Simulation summary

InAlMo2O8 (space group P-3m1) / vdW-DF2 / bulk modulus K: 47 GPa
MgCd6Se5Te2 (space group R3m) / HSE06 / calculated Eg^dir: 0.905 eV
L10 PtCd / r2SCAN / density of states within about 0.2 eV of the Fermi energy: 0.256 states/eV per atom / mean magnitude of the group velocity on the Fermi surface: 10.66 10⁵ m/s / isotropically averaged Drude plasma energy: 7.255 eV / ab-plane unscreened plasma frequency: 6.729 eV / unscreened plasma frequency along c: 8.206 eV / direction-averaged ρλ: 11.35 10⁻¹⁶ Ω m²
Hf3PbO8 (space group I-42m) / SevenNet-l3i5 (machine-learned potential) / ΔEf: -2.80 eV per atom
Pd2Ni4Zn5Cd (space group I4/mmm) / PBEsol / ΔEf: -0.29 eV per atom
Sc2InAl3N6 (space group P-3m1), (0001) in-plane biaxial strain of +0.8% / PBEsol / total energy per atom referenced to zero strain: 2.030 meV/atom / average in-plane stress (tensile positive): 4.233 GPa
Ta2WTiC4 (space group Cmmm) / HSE06 / calculated bandgap energy: 0.00 eV
Ti4Si2CN (space group P-3m1) / PET-OMat-S (machine-learned potential) / bulk modulus K: 174 GPa
Al5N2As2Sb (space group R3m) / r2SCAN / V/N: 18.4 Å³/atom
CoPtCu10 (space group C2/m), at 6 gigapascals / PBEsol / lowest ω_opt(Γ) (< 0 if imaginary): 102.0 cm⁻¹
MnAl (space group Pm-3m) / MACE-MPA-0 (machine-learned potential) (remark: without LO-TO splitting) / ω_max(Γ): 265 cm⁻¹
Ca3Fe2PbO9 (space group P-3m1), lattice fixed to that of Ba3Fe2PbO9 / HSE06 / calculated bandgap energy: 0.00 eV
Y3Ni2Cu (space group P4/mmm) / r2SCAN / V/N: 19.7 Å³/atom
Ga2AlAs3 (space group P31m) / PBEsol / direction-averaged hole mass mh (harmonic mean): 0.141 m0 / shear modulus (VRH average): 40.89 GPa / polycrystalline Young's modulus (Hill): 102.8 GPa / C11: 130.4 GPa / C12: 46.66 GPa
VSn3Se8 (space group P2/m) / r2SCAN+D3(BJ) (remark: without LO-TO splitting) / ω_max(Γ): 260 cm⁻¹
RbK2ScBr6 (space group R3) / PBEsol (remark: without LO-TO splitting) / ω_max(Γ): 232 cm⁻¹
NiIn (space group P6/mmm), lattice fixed to that of CuIn / r2SCAN / calculated bandgap energy: 0.00 eV
K2SnMg2Te4 (space group C2/m), on the lattice of Tl2SnMg2Te4 / HSE06 / calculated bandgap energy: 1.46 eV
GeSiC2 (space group R3m) / HSE12s / calculated bandgap energy: 1.06 eV
SrPbCu2P2 (space group P-3m1) / PET-OMat-S (machine-learned potential) / C44: 34.40 GPa / Poisson's ratio from the Hill-averaged bulk and shear moduli: 0.264 / longitudinal sound velocity vl (polycrystalline): 4.292 km/s / aggregate shear-wave velocity VS: 2.430 km/s / θD from elastic constants: 293.4 K
Rb2LiBi (space group Cmcm) / PET-OMat-S (machine-learned potential) / V/N: 42.7 Å³/atom
Ti3TaSn2 (space group P-3m1) / r2SCAN / ρ0 × λ (∥ c): 13.97 10⁻¹⁶ Ω m²
HfTiCo2W2 (space group Imm2) / HSE06 (remark: without LO-TO splitting) / ω_max(Γ): 321 cm⁻¹
AgCuGa2O4 (space group P-6m2) / HSE06 / V/N: 11.5 Å³/atom
2H-CuAlO2 (space group P63/mmc), -3% uniaxial strain along [1-100] / PBEsol / total energy per atom referenced to zero strain: 8.539 meV/atom / uniaxial stress σ (positive in tension): -8.700 GPa
TiCrIr6 (space group P4/mmm) / PBEsol / C13: 235.3 GPa / C33: 550.1 GPa / C44: 277.1 GPa / highest spin moment of any atom: 0.771 μ_B / Poisson's ratio from the Hill-averaged bulk and shear moduli: 0.234 / longitudinal sound velocity vl (polycrystalline): 5.785 km/s
Ca3Sc2O6 (space group I4/mmm), at 6 gigapascals / GW (G0W0 from r2SCAN) / calculated bandgap energy: 4.83 eV
Sc3S2 (space group R-3m), +2.4% uniaxial strain along [0001] / LAK / density of states within about 0.2 eV of the Fermi energy: 0.778 states/eV per atom
VMoN (space group Imma) / r2SCAN / ΔEf: -0.68 eV per atom
TaMoVCrC2 (space group P4mm), uniaxial strain ε = -1% along [110] / PET-OMat-S (machine-learned potential) / lowest ω_opt(Γ) (< 0 if imaginary): 136.5 cm⁻¹
Na2TeI6 (space group P-31m) / optB88-vdW / V/N: 39.2 Å³/atom
Pd (space group Fm-3m), -1.5% biaxial strain in the (111) plane / r2SCAN / V/N: 14.7 Å³/atom [measured: unstrained Pd (Fm-3m): volume = 14.75 Å³/atom (diffraction)]